Calculated properties

According to AM05, rock-salt CdTe (Fm-3m) has a mean atomic volume of 27.3 Å³/atom. In experiments on CdTe (F-43m), the volume is 34.01 Å³/atom (diffraction).
At the r2SCAN level, AgBrGa2S3 (Cm) shows a mean atomic volume of 23.9 Å³/atom.
According to r2SCAN, chalcopyrite CuInS2 has a mean atomic volume of 21.2 Å³/atom. Experiment gives it a volume of 21.20 Å³/atom (diffraction).
According to r2SCAN, Cl2Cu2IRb (P21/m) has a mean atomic volume of 26.9 Å³/atom.
At the HSE06 level, Cd2Ni3Pd3 (P-3m1) (superlattice with 2/2 periodicity) shows a mean atomic volume of 14.9 Å³/atom.
At the BEEF-vdW level, BaSrLa2N2O2 (R3m) (2 + 2 superlattice) shows a mean atomic volume of 19.4 Å³/atom.
According to SevenNet-0+D3(BJ) (machine-learned potential), ZrTiO4 (Pmma) (2 + 2 superlattice) has a mean atomic volume of 11.9 Å³/atom.
At the MACE-MPA-0 (machine-learned potential) level, Zr2PdPtCu2In2 (Pmmm) (2 + 2 superlattice) shows a mean atomic volume of 17.7 Å³/atom.
At the r2SCAN level, ScNbC2 (P63/mmc) shows a mean atomic volume of 11.8 Å³/atom.
At the PET-OMat-S (machine-learned potential) level, ordered TlKSe0.5S0.5 (Pmc21) (superlattice with 1/1 periodicity) shows a mean atomic volume of 33.8 Å³/atom.
According to PET-MAD-S 1.6 (machine-learned potential), ordered IrSn0.5Ge0.5 (Pbcm) (superlattice with 2/2 periodicity) has a mean atomic volume of 17.6 Å³/atom.
According to PET-MAD-S 1.6+D3(BJ) (machine-learned potential), ordered Ba0.5Sr0.5At2 (P-3m1) (superlattice with 2/2 periodicity) has a mean atomic volume of 51.4 Å³/atom.
According to r2SCAN, ordered ZrTe0.5Se0.5 (Pmc21) (superlattice with 1/1 periodicity) has a mean atomic volume of 22.9 Å³/atom.
According to PBEsol, ZrNi2SiGe (I4mm) (3 + 3 superlattice) has a mean atomic volume of 13.9 Å³/atom.
At the PBEsol level, ordered Hg0.5Cd0.5S0.5Te0.25Se0.25 (R3m) (superlattice with 1/1 periodicity) shows a mean atomic volume of 28.2 Å³/atom.
According to PET-OMat-S+D3(BJ) (machine-learned potential), ordered BiSeI0.5Cl0.5 (P3m1) (superlattice with 2/2 periodicity) has a mean atomic volume of 31.6 Å³/atom.